Calculated properties

compound; space group; case; theory; cell volume per atom [Å3/atom]; measured
orthorhombic TaLaO4; -; -1.5% uniaxial strain along [100]; DFT-PBEsol; 13.4; unstrained TaLaO4 (Cmc21): volume 13.72 Å³/atom (diffraction)
tetragonal Ga2Hf6C; P4/mmm; -; MACE-MPA-0 (machine-learned potential); 18.6; -
hexagonal MoP; P63/mmc; -; DFT-r2SCAN; 14.5; MoP (P-6m2): volume 14.35 Å³/atom (diffraction)
orthorhombic Cu2SrO3; Pmmn; -; DFT-PBEsol; 13.1; -
rhombohedral CaSiF6; R-3; -; DFT-PBEsol; 14.0; -
tetragonal AuCuRb2Cl2Br4; I4/mmm; at 1.5 GPa; DFT-HSE06; 29.1; -
monoclinic MoPb3O6; C2/m; -; MS2; 15.1; -
tetragonal TiLa5Se4; I4/m; -; DFT-r2SCAN; 29.7; -
hexagonal Mn2B3; P63/mmc; -; DFT-HSE06; 7.7; -
trigonal SnAg2STe2; P3m1; -; DFT (LDA); 22.9; -
cubic U3As4; I-43d; -; DFT-PBEsol; 20.9; -
monoclinic Nb13LiO33; C2/m; -; DFT-PBEsol; 14.0; -
orthorhombic InNi2; Cmcm; +3% uniaxial strain along [100]; DFT-r2SCAN; 13.6; unstrained InNi2 (P63/mmc): volume 13.56 Å³/atom (diffraction)
tetragonal C4H8I4Sn; P-421c; -; r2SCAN+D3(BJ)-ATM+SOC; 18.9; volume 19.25 Å³/atom (298 K, diffraction)
orthorhombic Ga2MnSbO8; Cmmm; -; DFT-PBEsol; 10.2; -
rhombohedral ordered RbAu3Sn0.5Ge0.5; R3m; -; DFT-PBEsol; 25.6; -